Computed values

Measurements on LuIn3 (Pm-3m) find a volume of 23.59 Å³/atom (diffraction). Calculations on LuIn3 (Pm-3m) with GGA-PBEsol yield an average volume per atom of 23 Å³ per atom.
With r2SCAN meta-GGA, we obtain for Na2FeO4 (No. 63) ((001)-layered antiferromagnetic order) an average volume per atom of 13 Å³ per atom.
Calculations on SnGe7Si4 (No. 156) (+1% (0001) biaxial strain) with BLYP yield an average volume per atom of 26 Å³ per atom.
With GGA-PBEsol, we obtain for ordered Ta0.5Nb0.5N (No. 43) an average volume per atom of 10 Å³ per atom.
Calculations on Mn2SeTe (P-6m2) (-1% biaxial strain in the (11-20) plane) with DFT-LDA yield an average volume per atom of 19 Å³ per atom.
Calculations on NaCoCl3 (No. 63) (+0.8% (001) biaxial strain) with GGA-PBEsol yield an average volume per atom of 19 Å³ per atom.
Calculations on MnCl2 (No. 137) with PBE+D3(BJ) (remark: not the ground state) yield an average volume per atom of 26 Å³ per atom.
In the lab, ScAlO3 (Pnma) shows a volume of 9.30 Å³/atom (283 K, diffraction). Calculations on ScAlO3 (No. 8) with SevenNet-l3i5+D3(BJ) (machine-learned potential) yield an average volume per atom of 11 Å³ per atom.
With revPBE, we obtain for Sn2CGe (No. 156) an average volume per atom of 24 Å³ per atom.
With GGA-PBE, we obtain for MgHfSi2O7 (No. 5) (-1.2% (010) biaxial strain) an average volume per atom of 12 Å³ per atom.
Calculations on In2ScAlN4 (No. 160) (+1% (0001) biaxial strain) with GGA-PBEsol yield an average volume per atom of 11 Å³ per atom.
Calculations on TaNbSe3 (No. 11) (-3% uniaxial deformation along [010]) with PET-OMAD-S (machine-learned potential) yield an average volume per atom of 19 Å³ per atom.
With DFT-LDA, we obtain for ordered GeS0.5Se0.5 (No. 26) an average volume per atom of 20 Å³ per atom.
Calculations on Cu6ZnBi (No. 25) (-2% (010) biaxial strain) with SevenNet-l3i5 (machine-learned potential) yield an average volume per atom of 14 Å³ per atom.
Calculations on CeBC (No. 107) with PET-OMat-S (machine-learned potential) yield an average volume per atom of 16 Å³ per atom.
With MACE-MPA-0 (machine-learned potential), we obtain for ordered Sn0.125Ge0.125Si0.75 (No. 111) an average volume per atom of 23 Å³ per atom.